MoO(P2O7) (C2/m) (at 300 K) was studied in r2SCAN+rVV10, where its lattice thermal conductivity κL in the a direction equals 1.6 W/mK, its lattice thermal conductivity along the b axis equals 8.0 W/mK and its κ_lat (c axis) equals 6.0 W/mK. Within r2SCAN+rVV10, CuScTe2 (R3m) (at 300 K) is found to have a lattice thermal conductivity κL in the a direction of 5.4 W/mK, a lattice thermal conductivity along the b axis of 5.4 W/mK and a κ_lat (c axis) of 3.6 W/mK. Within r2SCAN+rVV10, Ba2ZrTe2S2 (I4/mmm) (at 600 K) is found to have a phononic part of the thermal conductivity of 1.5 W/mK, a lattice thermal conductivity without isotope scattering of 1.5 W/mK, a lattice thermal conductivity at a grain size of 100 nm of 1.3 W/mK, a phonon thermal diffusivity of 1.1 mm²/s, a constant-volume heat capacity of 1.30 MJ/(m³ K) and a heat-capacity-weighted anharmonic phonon linewidth as a percentage of frequency of 7.1. BaTb2O4 (Pnma) (at 300 K) was studied in DFT-r2SCAN, where its phononic part of the thermal conductivity equals 5.3 W/mK, its lattice thermal conductivity without isotope scattering equals 5.4 W/mK, its lattice thermal conductivity at a grain size of 100 nm equals 3.7 W/mK, its phonon thermal diffusivity equals 2.4 mm²/s, its constant-volume heat capacity equals 2.25 MJ/(m³ K) and its heat-capacity-weighted anharmonic phonon linewidth as a percentage of frequency equals 2.4. rhabdophane-type neodymium phosphate (at 300 K) was studied in DFT-r2SCAN, where its lattice thermal conductivity κL in the a direction equals 3.8 W/mK, its lattice thermal conductivity along the b axis equals 3.8 W/mK and its κ_lat (c axis) equals 6.2 W/mK. As measured, NdPO4 (P21/c) has a thermal conductivity of 3.05 W/(m K) (polycrystal, 298 K, from thermal diffusivity). Within DFT-r2SCAN, cadmium selenate (CdSeO4) (Pmn21) (at 300 K) is found to have a lattice thermal conductivity κL in the a direction of 1.6 W/mK, a lattice thermal conductivity along the b axis of 1.7 W/mK and a κ_lat (c axis) of 2.0 W/mK. Within DFT-r2SCAN, Ca3P4 (Fdd2) (at 300 K) is found to have a lattice thermal conductivity κL in the a direction of 3.6 W/mK, a lattice thermal conductivity along the b axis of 3.2 W/mK and a κ_lat (c axis) of 3.7 W/mK. AgBiO2 (P21/m) (at 600 K) was studied in r2SCAN+rVV10, where its phononic part of the thermal conductivity equals 2.3 W/mK, its lattice thermal conductivity without isotope scattering equals 2.3 W/mK, its lattice thermal conductivity at a grain size of 100 nm equals 1.9 W/mK, its phonon thermal diffusivity equals 1.0 mm²/s, its constant-volume heat capacity equals 2.29 MJ/(m³ K) and its heat-capacity-weighted anharmonic phonon linewidth as a percentage of frequency equals 7.8. Within DFT-r2SCAN, enargite-type Cu3SbS4 (at 300 K) is found to have a lattice thermal conductivity κL in the a direction of 5.6 W/mK, a lattice thermal conductivity along the b axis of 5.2 W/mK and a κ_lat (c axis) of 5.6 W/mK. Measurements on Cu3SbS4 (I-42m) find a thermal conductivity of 2.7 W/(m K) (300 K). Measurements on Cu3SbS4 (famatinite, I-42m) find a thermal conductivity of 2.7 W/(m K) (300 K). Within r2SCAN+rVV10, copper diselenite (CuSe2O5) (C2/c) (at 300 K) is found to have a lattice thermal conductivity κL in the a direction of 1.8 W/mK, a lattice thermal conductivity along the b axis of 1.9 W/mK and a κ_lat (c axis) of 2.3 W/mK. Within r2SCAN+rVV10, VS3 (P21/m) (at 600 K) is found to have a lattice thermal conductivity κL in the a direction of 4.2 W/mK, a lattice thermal conductivity along the b axis of 6.1 W/mK and a κ_lat (c axis) of 0.74 W/mK. Within r2SCAN+rVV10, In7S10 (R32) (at 600 K) is found to have a lattice thermal conductivity κL in the a direction of 0.52 W/mK, a lattice thermal conductivity along the b axis of 0.52 W/mK and a κ_lat (c axis) of 0.85 W/mK. Within DFT-r2SCAN, Ca3(BO3)As (P63/mmc) (at 300 K) is found to have a phononic part of the thermal conductivity of 3.2 W/mK, a lattice thermal conductivity without isotope scattering of 3.2 W/mK, a lattice thermal conductivity at a grain size of 100 nm of 2.5 W/mK, a phonon thermal diffusivity of 1.7 mm²/s, a constant-volume heat capacity of 1.88 MJ/(m³ K) and a heat-capacity-weighted anharmonic phonon linewidth as a percentage of frequency of 2.6. Within r2SCAN+rVV10, CdAl4Sb4S (R3m) (at 300 K) is found to have a phononic part of the thermal conductivity of 13 W/mK, a lattice thermal conductivity without isotope scattering of 13 W/mK, a lattice thermal conductivity at a grain size of 100 nm of 6.1 W/mK, a phonon thermal diffusivity of 9.7 mm²/s, a constant-volume heat capacity of 1.33 MJ/(m³ K) and a heat-capacity-weighted anharmonic phonon linewidth as a percentage of frequency of 0.64. Within DFT-r2SCAN, Y2Ag2SeS3 (Cm) (at 300 K) is found to have a phononic part of the thermal conductivity of 1.6 W/mK, a lattice thermal conductivity without isotope scattering of 1.6 W/mK, a lattice thermal conductivity at a grain size of 100 nm of 1.2 W/mK, a phonon thermal diffusivity of 0.93 mm²/s, a constant-volume heat capacity of 1.74 MJ/(m³ K) and a heat-capacity-weighted anharmonic phonon linewidth as a percentage of frequency of 4.1. Mg2MoO4 (P4122) (at 300 K) was studied in r2SCAN+U, where its lattice thermal conductivity κL in the a direction equals 15 W/mK, its lattice thermal conductivity along the b axis equals 15 W/mK and its κ_lat (c axis) equals 14 W/mK.